Q: What does DFT-r2SCAN give for Co12YB6 in R-3m?
A: The net magnetization is 0.51 Bohr magnetons per atom.
Measurements on it find a saturation moment per atom of 0.2837 μB (magnetization).

Task: estimate the r²SCAN+U+rVV10 result for Mn2Rb3Cl7 in I4/mmm.
Answer: net magnetization 0.00 Bohr magnetons per atom